Calculated properties

GeSi2 (space group P2/m), neutral silicon monovacancy (V_{Si}) (next to 2 Ge and 2 Si), 48-atom cell | DFT (PBEsol) (remark: doubtful) | net spin magnetic moment per cell 0.372 μB | max. atomic spin moment ms 0.069 μB
Ge3Rh5, slab cut parallel to the (100) plane, about 14 Å thick, with Au for the outermost Rh | DFT (r2SCAN) | DOS within ~0.2 eV of EF 0.463 states/eV per atom
(110) PtZn2Zr surface (space group F-43m), 4.5 Å film | r²SCAN+SOC | calculated E_gap 0.00 eV
F2MnO8P2V (space group P-1), neutral manganese on the phosphorus site (Mn_{P}), 28-atom cell | PBEsol+DMFT | largest screened d-shell local moment in the paramagnetic phase 3.911 μB | largest instantaneous d-shell moment m_inst 3.999 μB
(010) HfMgO6Y2 surface (space group P2_1/c), 11.3 Å film | hybrid DFT (HSE06) | surface energy 1.41 J m-2
O9Te4 (space group R-3), silver substitutional on tellurium (Ag_{Te}) (6-fold site), 1 in 8 | SCAN+rVV10 | net spin magnetic moment per cell 1 μB | max. atomic spin moment ms 0.073 μB
L12 Fe3Ge | AM05 | DOS within ~0.4 eV of EF 0.943 states/eV per atom | spin polarization near the Fermi level -56.15 % | max. atomic spin moment ms 2.143 μB [experiment: ordered moment = 2.2 μB (for Fe, magnetization and Mossbauer spectroscopy)]
MgHg2Te3 (space group P3m1), Bi substituting for Te (site 3 of 6), 1 in 18 | r²SCAN+D3(BJ) (remark: doubtful: the moment doesn't fit the electron count, so bands are partly filled on this k-mesh) | net spin magnetic moment per cell 0.527 μB | max. atomic spin moment ms 0.091 μB
CaPdPt8Sr2 (space group C2/m), neutral platinum monovacancy (V_{Pt}) (7-fold site), 36-atom cell, from the pure elements | hybrid DFT (HSE06) (remark: doubtful: it includes the strain energy of another functional's geometry) | ΔEf 1.87 eV
AlCuGaTi6 (space group P-6) | BEEF-vdW | E_form -0.21 eV/atom
CrMo2N4Nb (space group P3m1) | r²SCAN+SOC | DOS within ~0.4 eV of EF 0.500 states/eV per atom
Cr3N2 (space group C2/m) | MS0 | DOS within ~0.4 eV of EF 0.737 states/eV per atom
ordered Cs0.5Li0.5I (space group Immm), neutral cesium monovacancy (V_{Cs}), 32-atom cell, from the pure elements | hybrid DFT (HSE06) (remark: doubtful: it includes the strain energy of another functional's geometry) | ΔEf 4.38 eV
Al3CoNi2Ru2 (space group R3m) | BLYP (remark: doubtful: it includes the strain energy of another functional's geometry) | E_form -0.44 eV/atom
In5As2Sb3 (space group C2/m), (110) surface, 7.8 Å film | DFT (LDA) (remark: doubtful: the cells may differ in a second way, such as a distortion that only some of them made, so their differences needn't come from the stated change) | DOS within ~0.2 eV of EF 0.204 states/eV per atom
(11-20) AgSe2Y surface (space group P-3m1), 4.0 Å film | MACE-MPA-0+D3(BJ) (machine-learned potential) | surface energy 0.68 J m-2
MnPt8 (space group I4/mmm) | PET-OMat-S (machine-learned potential) | atomic volume 15.4 A^3/atom
AlGa6N8Y (space group P-42m), neutral nitrogen monovacancy (V_{N}) (next to 3 Ga and 1 Y), 32-atom cell, from the pure elements | DFT (r2SCAN) | ΔEf 3.07 eV
Al2Cu4GaInS8 (space group Amm2) | SevenNet-0 (machine-learned potential) | aggregate shear-wave velocity VS 2.605 km s⁻¹ | θD from elastic constants 323.3 K
(110) Ca2Mg3Y surface (space group P4/mmm), 5.4 Å film | DFT (r2SCAN) | mean nearest-neighbour (NN) spacing 3.202 Å | slab thickness d between the centres of the outermost atoms 2.843 Å | minimum atomic pair distance r_min 3.124 Å
CMgTi3 (space group Pm-3m), tin substitutional on magnesium (Sn_{Mg}), 1 in 8 | DFT (r2SCAN) | lattice parameter a 4.243 Å | average bond length at the dopant site (12 nearest neighbors) 2.993 Å | volume change per atom -0.301 %
Al3NZr5 (space group P6_3/mcm), germanium substitutional on aluminum (Ge_{Al}), 1 in 12 | DFT (r2SCAN) | DOS within ~0.4 eV of EF 0.633 states/eV per atom
Mg2Sr3 (space group P4/mmm), neutral strontium monovacancy (V_{Sr}) (site 4 of 4), 40-atom cell, Mg-rich | MS1 (remark: doubtful: it includes the strain energy of another functional's geometry) | ΔEf 1.29 eV
MoRu2, (0001) film, about 13 Å thick, with Co for the outermost Ru | DFT (r2SCAN) | total magnetic moment per atom 0.56 μ_B/atom
C2Hf2NZr (space group P3m1) | DFT (r2SCAN) | lattice parameter a 3.273 Å | lattice constant c 8.014 Å
PdSn3Sr (space group I4mm), zirconium substitutional on strontium (Zr_{Sr}), 1 in 5 | hybrid DFT (HSE06) | DOS within ~0.4 eV of EF 0.313 states/eV per atom
La2MgNi3Sb4 (space group P-4m2), neutral magnesium on the antimony site (Mg_{Sb}) (site 3 of 3), 30-atom cell, from the pure elements | DFT (r2SCAN) | ΔEf 2.30 eV
cubic perovskite BaFeO3, nickel substitutional on iron (Ni_{Fe}), 1 in 7 | DFT (r2SCAN) (remark: doubtful: the cells may differ in a second way, such as a distortion that only some of them made, so their differences needn't come from the stated change) | substitutional energy 1.86 eV
(11-20) BaIn2Mg2Sr2 surface (space group R-3m), 5.2 Å film | AM05 | electron affinity χ 1.66 eV
(010) Na2PtS2 surface (space group Immm), 13.2 Å film | HISS+SOC | electron affinity χ 3.76 eV
C4Ge3 (space group Cm), silicon substitutional on germanium (Si_{Ge}) (site 4 of 6), 1 in 18 | r²SCAN+SOC | DOS within ~0.4 eV of EF 0.153 states/eV per atom
CaScSe2 (space group P4/mmm), (110) surface, 14.0 Å film | hybrid DFT (HSE06) | WF 2.33 eV